Q: What does PET-MAD-S 1.6 (machine-learned potential) give for Mg$_{4}$AlSb (space group R$\bar{3}$m, No. 166)?
A: The bulk modulus is 44 GPa.

Task: estimate the DFT (r2SCAN) result for Cd$_{2}$Ti$_{3}$O$_{8}$ (space group R$\bar{3}$m, No. 166).
Answer: volumetric mass density 4.951 g/cc, mean distance to the closest neighbouring atom 1.988 Å, lattice parameter along the a axis 6.074 Å, c-axis lattice parameter 15.63 Å and mean Cd–neighbor distance (4 nearest neighbors) 2.166 Å

Task: estimate the revPBE+D3(BJ) result for In substituting for Sn in a sheet of SnO (12.5% In).
Answer: electron work function 4.4 eV

Q: What does PW91 give for ordered Hf$_{0.5}$ZrTi$_{0.5}$N (space group Amm2, No. 38)?
A: The electronic density of states near the Fermi level (within about 0.4 eV) is 0.528 states/eV per atom.

Q: What does DFT (r2SCAN) give for SnCuO$_{2}$ (space group P4mm, No. 99)?
A: The electronic density of states near the Fermi level (within about 0.2 eV) is 0.372 states/eV per atom and the average Fermi velocity is 3.734 10⁵ m/s.

Q: What does DFT (PBE) give for a neutral monovacancy (site 2 of 2) in Si-XII (32-atom supercell, elemental reference states)?
A: The ΔE$_{f}$ is 2.4 eV.

Q: What does DFT (PBEsol) give for LaCu$_{2}$In(110) surface (space group Fm$\bar{3}$m, No. 225) (9.6 Å thick film)?
A: The specific surface energy is 1.1 J m-2.

Task: estimate the DFT (PBEsol) result for SrMg$_{3}$Se$_{4}$ (space group Pm$\bar{3}$m, No. 221).
Answer: formation enthalpy -1.3 eV/atom

Q: What does DFT (PBEsol) give for ScCu$_{2}$InO$_{4}$ (space group C2/m, No. 12)?
A: The shortest interatomic distance d$_{min}$ is 1.817 Å.

Q: What does DFT (PBEsol) give for a sheet of SiGe3H?
A: The lattice parameter along the a axis is 3.960 Å, the b-axis lattice constant is 6.848 Å and the vertical distance between the top and bottom atoms is 13.64 Å.

Task: estimate the DFT (r2SCAN) result for a neutral Te antisite on the As site in a sheet of As$_{2}$Te$_{3}$ (supercell of 30 atoms).
Answer: cell spin magnetic moment 1 μ_B and maximum local spin moment 0.291 μ_B

Q: What does LAK give for ordered Cd$_{0.5}$Mg$_{0.5}$S$_{0.5}$Se$_{0.5}$(11$\bar{2}$0) surface (space group R3m, No. 160) (8.4 Å thick film)?
A: The calculated bandgap is 2.8 eV.

Task: estimate the rev-vdW-DF2 result for a 2D sheet of TiSnS$_{2}$Se$_{2}$ (space group Cm, No. 8) (1 layer thick).
Answer: formation enthalpy -0.7 eV/atom

Task: estimate the PBE+D3(BJ) result for ordered In$_{0.75}$Ga$_{0.25}$Sb$_{0.5}$P$_{0.5}$ (space group Amm2, No. 38).
Answer: volume per atom 29 Å³/atom

Task: estimate the DFT (PBEsol) result for TaPtSi$_{2}$(100) surface (space group Pmn2$_{1}$, No. 31) (5.2 Å thick film).
Answer: electron work function 4.8 eV

Task: estimate the SCAN result for Ag substituting for Ca (4-fold site) in orthorhombic Ca$_{2}$Sn (on 1 of 16 sublattice sites).
Answer: calculated energy gap between occupied and unoccupied states 0.000 eV

Q: What does DFT (PBEsol) give for a (111) thin film of CeSn$_{3}$ (approx. thickness 8 Å, La instead of the outermost Ce)?
A: The electronic density of states near the Fermi level (within about 0.2 eV) is 1.014 states/eV per atom, the spin polarisation near the Fermi level is 50.57 % and the maximum local spin moment is 0.663 μ_B.

Q: What does DFT (r2SCAN) give for B35 FeGe(10$\bar{1}$0) surface (15.6 Å thick film)?
A: The electronic density of states near the Fermi level (within about 0.2 eV) is 0.539 states/eV per atom, the spin polarisation near the Fermi level is -12.21 % and the maximum local spin moment is 2.343 μ_B.

Task: estimate the r2SCAN+rVV10 result for the (11-20) surface of Al2NP (space group P3m1) (10.5 Å film).
Answer: specific surface energy 0.4 J m-2

In experiments on KI (Fm-3m), the volume is 44.09 Å³/atom (diffraction).
Task: estimate the DFT (LDA) result for KI (space group Fm$\bar{3}$m, No. 225).
Answer: volume per atom 40 Å³/atom

Q: What does DFT (r2SCAN) give for Li$_{2}$ClF(110) surface (space group P4/mmm, No. 123) (7.1 Å thick film)?
A: The specific surface energy is 0.0 J m-2.

Task: estimate the DFT (PBEsol) result for TiSnSe$_{4}$(110) surface (space group Imma, No. 74) (10.4 Å thick film).
Answer: EA 5.3 eV

Q: What does DFT (PBE) give for In$_{3}$P$_{2}$As (space group Cm, No. 8) (remark: doubtful: it includes the strain energy of another functional's geometry)?
A: The formation enthalpy is -0.2 eV/atom.

Q: What does SevenNet-0 (machine-learned potential) give for W$_{2}$MoGeSi$_{5}$(010) surface (space group Cm, No. 8) (6.8 Å thick film)?
A: The specific surface energy is 1.2 J m-2.

Task: estimate the hybrid DFT (HSE06) result for the (11-20) surface of Pb2SeTe (space group R-3m) (8.9 Å film).
Answer: E$_{vac}$ − E$_{VBM}$ 5.0 eV

Q: What does PET-OMAD-S (machine-learned potential) give for CdZnS2 (space group P3m1)?
A: The volume per atom is 22 Å³/atom.

Task: estimate the DFT (PBEsol) result for Ti substituting for Ta in Ta2NbGe6 (space group C222) (1 in 8) (remark: doubtful: it includes the strain energy of another functional's geometry).
Answer: energy of substitution -0.8 eV

Task: estimate the r2SCAN+D3(BJ) result for a neutral Cs vacancy defect in vacancy-ordered double perovskite Cs$_{2}$SnCl$_{6}$ (supercell of 36 atoms).
Answer: maximum local spin moment 0.038 μ_B

Q: What does DFT (LDA) give for a neutral Te antisite on the In site (site 1 of 4) in ordered InTe$_{0.5}$Se$_{0.25}$S$_{0.25}$ (space group P3m1, No. 156) (supercell of 32 atoms) (remark: doubtful: the moment doesn't fit the electron count, so bands are partly filled on this k-mesh)?
A: The cell spin magnetic moment is 0.795 μ_B and the maximum local spin moment is 0.302 μ_B.

Experimentally, SiO2 (amorphous) has an ionisation energy of 9.4 eV.
Task: estimate the DFT (LDA) result for a (001) slab of low cristobalite (SiO$_{2}$) (6.8 Å thick film).
Answer: E$_{vac}$ − E$_{VBM}$ 8.2 eV

Q: What does MACE-MPA-0 (machine-learned potential) give for NaLiGeTeO$_{6}$ (space group R3, No. 146)?
A: The volume per atom is 12 Å³/atom.

Task: estimate the SCAN result for HfZrCN (space group R3m, No. 160).
Answer: electronic density of states near the Fermi level (within about 0.4 eV) 0.230 states/eV per atom